Calculations on Pb₂ZrSnO₆ [#99] (ε_biax = -2.25% in the (100) plane) with PBEsol yield a conduction-band effective mass of 0.32 m0.
Calculations on 1T-SnSe₂ [#164] with rVV10 yield an elastic tensor component C44 of 8.87 GPa.
Calculations on Hf₂Nb₃N₅ [#166] with PET-OMat-S (machine-learned potential) (remark: without LO-TO splitting) yield a highest-frequency Γ mode without LO–TO splitting of 532 1/cm.
With revTPSS, we obtain for CuAlTe₂ [#160] a density of states within about 0.2 eV of the Fermi energy of 0.078 states/eV per atom.
Calculations on a sheet of GeSb2STe3 (+3% uniaxial strain in its plane, at right angles to a shortest lattice vector) with PBE (remark: doubtful: the k-points may have missed a band edge, or a crossing of bands) yield a harmonic mean of the directional hole effective masses of 0.273 m0.
With LDA, we obtain for Sn₂CGe [#160] (ε_biax = +2.25% in the (0001) plane) a density of states within about 0.2 eV of the Fermi energy of 0.169 states/eV per atom, a Fermi-surface average of vF of 4.204 10⁵ m/s, an E_strain of 9.158 meV/atom and a half-trace of the in-plane stress tensor (compression negative) of 3.125 GPa.
With LDA, we obtain for AgHgPS3 [Cc] a conduction-band effective mass of 0.44 m0.
Calculations on NbZn₂ [#227] with MACE-MPA-0 (machine-learned potential) yield a Voigt–Reuss–Hill shear modulus of 71.20 GPa, an aggregate Young's modulus Y (VRH) of 184.1 GPa, an elastic tensor component C11 of 254.0 GPa, an elastic tensor component C12 of 95.18 GPa, an elastic tensor component C44 of 66.19 GPa and a VRH Poisson's ratio of 0.293.
Calculations on Sc₃BAl₂N₆ [#38] with PET-MAD-S 1.6 (machine-learned potential) yield an E_form of -1.32 eV/atom.
With PET-OMAD-S+D3(BJ) (machine-learned potential), we obtain for alpha-NaS (+2% biaxial strain in (0001), no Poisson relaxation) an E_strain of 3.982 meV/atom and a half-trace of the in-plane stress tensor (compression negative) of 1.430 GPa.
With PBE+U, we obtain for Hf₃SnO₈ [#221] a calculated VBM–CBM gap of 0.50 eV.
Calculations on ordered CsCuCl₁.₅Br₁.₅ [#8] (ε_[010] = +0.8%, uniaxial) with LDA yield a magnetic moment of 0.00 μ_B/atom.
Calculations on GeSi₂N₄ [#11] (ε_[001] = +2.4%, uniaxial) with GFN1-xTB (tight binding) yield a conduction-band effective mass of 0.91 m0.
With PBEsol, we obtain for CuSn [P6/mmm] (-1.2% biaxial strain in the (0001) plane) a lattice strain perpendicular to the (0001) planes of 1.841 %.
With SevenNet-0 (machine-learned potential), we obtain for baddeleyite-type HfO₂ a total energy relative to the CaF₂-type structure of -84.88 meV/atom.
Calculations on La₂TiFeO₆ [#225] with PBE yield a magnetic moment of 0.40 μ_B/atom.
Calculations on CdCoO2 [Cmmm] with PBEsol yield a magnetic moment of 0.00 μ_B/atom.
Calculations on ordered In₀.₂₅Ga₀.₇₅As [#156] with PBE yield a bulk elastic modulus of 56 GPa.
Calculations on Mo4S5SeTe2 [Cm] with PBE+rVV10L (remark: doubtful: it includes the strain energy of another functional's geometry) yield an E_form of -0.73 eV/atom.
With PET-OMat-S (machine-learned potential), we obtain for CrTiNbN₃ [#156] (ε_biax = -1% in the (0001) plane) an E_strain of 2.384 meV/atom and a half-trace of the in-plane stress tensor (compression negative) of -2.844 GPa.
With MACE-MPA-0 (machine-learned potential), we obtain for Pb2SSe [R-3m] a volume of 28.7 Å³/atom.
Calculations on TlGaTi₂S₆ [#25] (ε_biax = -0.8% in the (001) plane) with PBE+rVV10L yield a calculated min. direct gap of 0.628 eV.
Calculations on Sc₄Al₃N₇ [#166] with PBEsol yield a conduction-band effective mass of 0.32 m0.
With PBE, we obtain for InCu₇O₄ [#12] (ε_[001] = -0.5%, uniaxial) a volume of 14.7 Å³/atom.
Calculations on MnPS₃ [#12] (ε_[100] = -1.5%, uniaxial) with LDA yield a calculated VBM–CBM gap of 0.76 eV. Experimentally, unstrained MnPS3 (layered MPS3 structure, C2/m) has a band gap of 2.94 eV (5 K, optical).
Calculations on ordered WSe₁.₇₅Te₀.₂₅ [#156] (ε_biax = -4.5% in the (0001) plane) with GFN1-xTB (tight binding) yield a volume of 17.4 Å³/atom.
Calculations on Hg₂SO₄ [#13] (ε_biax = -2% in the (001) plane) with PBE0@PBE yield a calculated min. direct gap of 4.771 eV.
With PBEsol, we obtain for KLaRu2O6 [Amm2] a volume of 12.0 Å³/atom.
Calculations on Cs2PbSnI6 [P4/m] (-1.2% biaxial strain in the (001) plane) with PBE yield a conduction-band effective mass of 0.13 m0.
Calculations on ordered GaTe₀.₅Se₀.₅ [#160] with PET-OMAD-S+D3(BJ) (machine-learned potential) yield an E_form of -0.36 eV/atom.
Calculations on Au₅HCl₄ [#139] (under an applied pressure of 3 GPa) with rVV10 yield a volume of 21.9 Å³/atom.
Calculations on ordered Ga₀.₅Al₀.₅N [#156] (ε_biax = -2.4% in the (0001) plane) with PET-OMAD-S (machine-learned potential) yield a wavenumber of the lowest-lying optical phonon at the Brillouin zone centre (negative if imaginary) of 168.8 1/cm.